Computed values

- WNb3Se4Te4 [P3m1, no. 156]: rVV10 density of states within about 0.4 eV of the Fermi energy 0.685 states/eV per atom, G_VRH 16.18 GPa, E_Hill 42.88 GPa, C11 89.39 GPa, C12 51.58 GPa, C13 15.47 GPa
- Cd3Sn3S2Se4 [P-3m1, no. 164]: PET-OMAD-S (machine-learned potential) volume per atom 23.3 Å³ per atom
- SrCu2P4 [I4/mmm, no. 139]: LAK density of states within about 0.2 eV of the Fermi energy 0.282 states/eV per atom
- Mg2LaPd2 [Fmmm]: HSE03 volume per atom 21.7 Å³ per atom
- Li2ZnGeSe4 [Pc, no. 7]: optB88-vdW volume per atom 23.9 Å³ per atom; vs experiment: volume 23.15 Å³/atom (296 K, diffraction)
- Sr3NbSn2O9 [P-3m1]: MACE-MPA-0 (machine-learned potential) formation energy -2.53 eV/atom
- Ba2LaO3F [P4/nmm, no. 129]: r²SCAN lowest zone-centre optic mode frequency (negative when imaginary) -102.6 cm-1, average electronic part of the relative permittivity 3.502, n∞ (orientational average) 1.871, birefringence (ne − no) -0.029
- Mg3NiSc4 [Im-3m, no. 229]: r²SCAN formation energy -0.06 eV/atom